Formula, Symmetry, Case, Functional, Remark, Result, experiment
Ag2Mo2O7, P-1, -, hybrid DFT (HSE06), -, calculated bandgap 2.40 eV, band gap = 2.63 eV (diffuse reflectance)
HfTeO5, C2/c, -, hybrid DFT (HSE06), -, calculated bandgap 3.90 eV, -
Li2CoSiO4, Pmn2_1, -, r²SCAN+U, -, volume 10.1 A^3/atom, -
Ba2LuNbO6, Fm-3m, -, hybrid DFT (HSE06), -, calculated smallest valence-to-conduction band separation at the same k-point 4.53 eV; calculated band gap with SOC 4.50 eV, -
Pt4Zn3Ga, I4/mmm, -, DFT (r2SCAN), -, density 15.22 g/cm^3; E_hull (compound itself excluded from the hull) 13 meV atom⁻¹; cohesive energy per atom 4.39 eV/atom; electronic DOS g(EF) 0.19 per eV per atom, -
Sr3Mg16 (0001) surface, P6_3/mmc, -, DFT (r2SCAN), -, surface energy per unit area 0.75 J m⁻², -
CaAu2Ga, Pnma, -, DFT (r2SCAN), -, modulus of elasticity in shear 26 GPa; E-modulus 70 GPa, -
TlZrTe2 (0001) surface, P-3m1, -, DFT (r2SCAN), -, surface energy per unit area 0.20 J m⁻², -
RbNa3Tl, Cmmm, -, r²SCAN+rVV10, -, calculated bandgap 0.00 eV, -
Mn12Ge5 (10-10) surface, R32, -, DFT (r2SCAN), -, r²SCAN adsorption energy of H -0.76 eV; r²SCAN adsorption energy of N -1.52 eV; E_ads(H) − E_ads(N) (r2SCAN) 0.761 eV, -
Sc2InTe (10-11) surface, P6_3/mmc, -, r²SCAN+rVV10, perhaps lowered by a distortion, surface energy per unit area 0.86 J m⁻², -
BaRu2Sb2 (001) surface, I4/mmm, -, RPBE, "on (001), next to Ba and Ru", RPBE dissociative adsorption energy of H2 (adjacent fragments) 0.52 eV, -
TiCrC2 (10-14) surface, R-3m, slab: large, RPBE, -, ΔE_H (RPBE) -0.22 eV, -
alpha-Bi2O3, P2_1/c, start: r²SCAN, GW (G0W0@r²SCAN), -, calculated bandgap 3.48 eV, band gap = 2.8 eV (approximate)
Li8Cd (100) surface, I4/mmm, -, DFT (r2SCAN), -, WF 2.91 eV, -
Pr2Ir3Al, R-3m, (01-12) surface, DFT (r2SCAN), -, WF 3.37 eV, -